Crystal  Space group  Case  Method  Remark  Volume [Å³/atom]  lab value
Ta2CrMn2Fe  C2/m  -  PBEsol  -  12.8  -
VTaO5  C2/c  -  PBEsol  -  14.7  VTaO5 (Pnma): volume 16.19 Å³/atom (diffraction)
Ca2HgO3  R-3m  -  PBEsol  -  15.6  -
Ta2NiAl3  P6_3/mmc  -  SevenNet-l3i5 (machine-learned potential)  -  14.8  -
Fe2CoNi  F222  -  r2SCAN  -  11.3  -
zinc-blende cadmium sulfide  -  -1% uniaxial strain along [001]  LDA  -  24.4  unstrained CdS (F-43m): volume 24.81 Å³/atom (diffraction)
WRh2Cu  Fmmm  -  r2SCAN+SOC  -  13.6  -
PNO2F6  Cmmm  -  PBEsol+D3  doubtful: it relaxed to a cell whose proportions differ from the given one's by over 8%  11.0  -